DFT results

We ran HSEsol on the (110) surface of Ti5Ru4Al (P4/mmm) (6.5 Å film) (remark: doubtful: it includes the strain energy of another functional's geometry) and found that its surface energy σ is 2.79 J m-2.
We ran rVV10 on a two-dimensional crystal of rhombohedral PbSnSe2 (R3m) (3L) and found that its cleaving energy is 1.22 J m-2.
We ran r2SCAN+D3(BJ) on a vanadium substitutional on tin (site 2 of 2) in trigonal HfNbSn2S8 (P3m1) (1 of 6 replaced) (remark: doubtful) and found that its energy of substitution is -1.05 eV.
When trigonal Co3Ni5Cu2 (P3m1) is calculated with HSE06 (remark: doubtful: the cell isn't fully relaxed), the N(E) within ~0.4 eV of EF is 0.401 states/eV per atom, the electron spin polarization in an energy window around EF is -44.48 % and the maximum local spin moment is 2.140 Bohr magnetons.
When the (001) surface of AgTeF6 (Fm-3m) (8.6 Å film) is calculated with HSE06, the work function φ is 6.83 eV.
When a Sn_Cu^× center in a sheet of Cu2SnBr6 (supercell of 36 atoms) is calculated with r2SCAN, the thickness t measured between outermost atomic centres is 3.377 Å, the average outward displacement of the defect's nearest neighbors is 0.110 Å and the max. displacement of host atoms is 0.220 Å.
When a (010)-oriented surface of orthorhombic TaRh2 (Cmcm) (11.9 Å thick) is calculated with PBEsol, the surface energy σ is 2.88 J m-2.
We ran PET-OMat-S (machine-learned potential) on tetragonal NaAlSe2 (I-42d) (remark: without LO-TO splitting) and found that its highest-frequency Γ mode without LO–TO splitting is 364 cm^-1.
When a (110)-oriented surface of tetragonal PtPd5Ag4 (P4/mmm) (3.9 Å thick) is calculated with PBEsol, the surface energy σ is 1.66 J m-2.
We ran LDA+SOC on a (010)-oriented surface of orthorhombic URuB4 (Cmmm) (14.0 Å thick) (remark: doubtful: it includes the strain energy of another functional's geometry) and found that its surface energy σ is 3.31 J m-2.
When Ga substituting for Cd (site 3 of 3) in Cd3Zn2S3Te2 (Cm) (1 in 9) is calculated with vdW-DF, the energy of substitution is 0.67 eV.
We ran PBEsol on a (100)-oriented surface of tetragonal VMoN (P4/nmm) (7.2 Å thick) and found that its calculated VBM–CBM gap is 0.00 eV.
When rhombohedral FeIr2Pd (R-3m) is calculated with PBEsol, the longitudinal sound speed in the polycrystalline material is 5.330 km s⁻¹, the transverse acoustic velocity vT in polycrystalline form is 2.957 km s⁻¹ and the θD from the mean sound velocity is 412.3 K.
When monoclinic Pb3MgZnSn3S8 (Cm) is calculated with LDA (remark: doubtful: it includes the strain energy of another functional's geometry), the ΔH_mix relative to Pb3Mg2Sn3S8 (Cm) and Pb3Zn2Sn3S8 (Cm) is 14.17 meV/atom.
When tetragonal Y5Pd4Ga (P4/mmm) is calculated with HSE06, the N(E) within ~0.2 eV of EF is 0.471 states/eV per atom.
We ran r2SCAN+D3(BJ) on a sheet of CdCl2 (R-3m) (1 layer) and found that its mean distance to the closest neighbouring atom is 2.645 Å, its thickness t measured between outermost atomic centres is 2.906 Å and its a-axis length is 3.828 Å.
When the (010) surface of TaAu5 (Amm2) (4.2 Å film) is calculated with HSEsol, the work function φ is 4.90 eV.
When a (100)-oriented surface of tetragonal SrPtCuAs2 (P4/nmm) (4.3 Å thick) is calculated with HSE06, the work function φ is 3.66 eV.
We ran r2SCAN+SOC on Mn3FeB2C2 (Pm) and found that its N(E) within ~0.4 eV of EF is 0.360 states/eV per atom, its maximum local spin moment is 3.139 Bohr magnetons and its largest absolute orbital contribution to an atom's magnetic moment is 0.042 Bohr magnetons.
We ran r2SCAN+D3(BJ) on a V_P^× center (site 3 of 6) in monoclinic ordered Ga0.875Al0.125P (Pm) (32-atom supercell, elemental reference states) and found that its E_f is 4.09 eV.
We ran r2SCAN on a (010)-oriented surface of orthorhombic Pt5AgZn6 (Cmmm) (6.0 Å thick) and found that its mean distance to the closest neighbouring atom is 2.629 Å, its slab thickness d between the centres of the outermost atoms is 4.332 Å and its minimum nearest-neighbour distance is 2.579 Å.
In the lab, CuFeSb (P4/nmm) shows an ordered moment of 1.5 μB (for Fe, neutron powder diffraction). When rhombohedral CuFeSb (R3m) is calculated with optB88-vdW, the N(E) within ~0.4 eV of EF is 0.620 states/eV per atom, the electron spin polarization in an energy window around EF is -15.65 % and the maximum local spin moment is 2.575 Bohr magnetons.
We ran r2SCAN on La4PoTe3 (Pm-3m) and found that its volumetric mass density is 6.833 g/cc, its mean distance to the closest neighbouring atom is 3.266 Å, its a-axis length is 6.533 Å, its average nearest-neighbor distance around Po (CN = 6) is 3.266 Å and its average nearest-neighbor distance around Te (CN = 6) is 3.266 Å.
We ran r2SCAN on rhombohedral Ta2WB6 (R-3m) and found that its transverse acoustic velocity vT in polycrystalline form is 3.859 km s⁻¹ and its θD from the mean sound velocity is 612.1 K.
When the (100) surface of InAl2As2Sb (I-4m2) (4.2 Å film) is calculated with HSE03 (remark: doubtful: it includes the strain energy of another functional's geometry), the surface energy σ is 0.51 J m-2.
We ran MACE-MPA-0 (machine-learned potential) on tetragonal TiCrAl4Ga2 (P4/mmm) and found that its cell volume per atom is 15.0 Å3/atom.
When triclinic V2Se3 (P-1) is calculated with r2SCAN (remark: not the ground state), the heat of formation is -1.00 eV/atom.
When orthorhombic Au3SnBiSb (Cmcm) is calculated with optB88-vdW, the N(E) within ~0.4 eV of EF is 0.447 states/eV per atom.
When WCrO4 (Cmmm) is calculated with PBEsol (remark: not the ground state), the N(E) within ~0.4 eV of EF is 0.288 states/eV per atom, the electron spin polarization in an energy window around EF is 6.65 % and the maximum local spin moment is 2.434 Bohr magnetons.
When Co3Sn2S2 (R-3m) is measured, the ordered moment is 0.3 μB (rhombohedral shandite, for Co, earlier transport measurements as cited). We ran MS2 on Co3Sn2S2 (R-3m) and found that its N(E) within ~0.4 eV of EF is 0.574 states/eV per atom, its electron spin polarization in an energy window around EF is -19.74 % and its maximum local spin moment is 0.826 Bohr magnetons.
As measured, undoped Si3N4 (P31c) has an optical gap of 5.6 eV (powder, diffuse reflectance edge). When Zn substituting for Si (site 1 of 2) in α-Si3N4 (P31c) (1 in 12) is calculated with LDA (remark: doubtful: the moment doesn't fit the electron count, so bands are partly filled on this k-mesh), the calculated maximum bandgap in the neighbourhood of the Fermi energy is 4.206 eV and the calculated highest occupied to lowest unoccupied eigenvalue gap is 0.000 eV.
When the (100) surface of Hg4ZnSe2Te3 (Imm2) (8.9 Å film) is calculated with PBEsol, the surface energy σ is 0.18 J m-2.